Cs2NiO2 (I4/mmm): calculated and measured properties

Lattice constant c. Calculations give 13.63 Å with HSE06 hybrid DFT and 13.39 Å with DFT (PBEsol). Experiment gives 13.561 Å (298 K, powder X-ray diffraction).

Lattice constant a. Calculations give 4.353 Å with DFT (PBEsol) and 4.444 Å with HSE06 hybrid DFT. In the lab it is 4.407 Å (298 K, powder X-ray diffraction).